Calculated properties

MS2 predicts that spinel cadmium chromium selenide (Fd-3m, No. 227) has a longitudinal sound speed of 4.46 km/s, a transverse sound speed c_T of 2.25 km/s and a θ_D of 264 K. When it is measured, the Debye temperature is 360 K (spinel, 90 K).

RPBE gives C15b ZrNi5 a longitudinal sound speed of 5.78 km/s, a transverse sound speed c_T of 3.15 km/s and a θ_D of 445 K. In the lab, ZrNi5 (F-43m) shows a Debye temperature of 485 K (AuBe5 type).

r2SCAN predicts that 1T-NiTe2 (P-3m1) has a longitudinal sound speed of 3.09 km/s, a transverse sound speed c_T of 1.65 km/s and a θ_D of 172 K.

r2SCAN predicts that YNiGe3 (Cmmm) has a longitudinal sound speed of 5.39 km/s, a transverse sound speed c_T of 3.17 km/s and a θ_D of 398 K. Experimentally, it has a Debye temperature of 236 K (from the heat capacity, on a single crystal).